Calculated properties

According to LDA, Cd1 Se1 Sn1 Te1 (space group Pmm2) has a bulk modulus of 43 GPa.

At the PBE level, Ta1 Ti1 (space group Cmmm) (cell parameters taken from TiW) shows a N(E) within ~0.2 eV of EF of 1.598 states/eV per atom and a ⟨vF⟩ of 3.899 10⁵ m/s.

According to PBEsol, Au3 Sb1 (space group Pmm2) has a bulk modulus of 117 GPa.

At the r2SCAN level, C1 N2 Nb1 W2 (space group P3m1) shows a N(E) within ~0.2 eV of EF of 0.330 states/eV per atom.

At the LDA level, Cl1 N1 Pb2 (space group P4̄m2) shows a lowest zone-centre optic mode frequency (negative when imaginary) of -70.65 cm⁻¹.

According to r2SCAN, Ti2GeSi3 (space group C222) (-0.75% uniaxial strain along [001]) has an atomic volume of 14.4 Å3/atom.

According to AM05, F12 Ga1 Nb1 Rb4 (space group P3̄m1) (cell parameters taken from Rb₄GaVF₁₂) has a calculated minimum vertical band gap of 3.242 eV.

According to MACE-MPA-0 (machine-learned potential), C3 Ge2 Si5 (space group R3m) (external pressure of 2.5 GPa) has an atomic volume of 13.6 Å3/atom.

At the PBEsol level, CdZn2S2Te (space group Imm2) (on the lattice of MgZn2S2Te) shows a hole effective mass (harmonic mean over directions) of 0.493 m_0.

At the PBEsol level, In1 Si1 (space group I4̄m2) (external pressure of 0.5 GPa) shows a cell parameter a of 5.307 Å, a length of lattice vector c of 2.908 Å, a density of 5.794 g/cm^3, a mean NN distance of 2.751 Å, a distance from silicon to the closest atom in its first coordination shell of 2.751 Å and a maximum distance from Si to its first-shell neighbors of 2.908 Å.

According to PBEsol+D3, Hg4TeSe3 (space group P-43m) has a lowest zone-centre optic mode frequency (negative when imaginary) of -27.04 cm⁻¹.

According to PBEsol, Ga2 In1 N3 (space group P3m1) has an atomic volume of 12.7 Å3/atom.

As measured, ZnSe (F-43m) has a highest zone-centre phonon of 205 cm⁻¹ (zinc blende, powder, 300 K, Raman scattering). At the LDA level, zinc-blende ZnSe (space group F-43m) (remark: without LO-TO splitting) shows a maximum zone-center phonon frequency (no LO-TO splitting) of 227 cm⁻¹.

According to r2SCAN, Au1 Bi1 Br6 Cs2 (space group P4/mmm) (remark: doubtful) has a N(E) within ~0.2 eV of EF of 0.141 states/eV per atom.

According to LDA, K1 La1 O6 Ti2 (space group P4/mmm) (-3% axial strain in the [100] direction) has a length of lattice vector c of 7.825 Å, a density of 5.427 g/cm^3, a mean NN distance of 2.062 Å, a distance from potassium to the closest atom in its first coordination shell of 2.690 Å, a maximum distance from K to its first-shell neighbors of 2.873 Å and an average lateral strain of 0.758 %.

At the rSCAN level, Cd2 Pt1 (space group Fm3̄m) shows a formation energy from the elements of -0.28 eV/atom.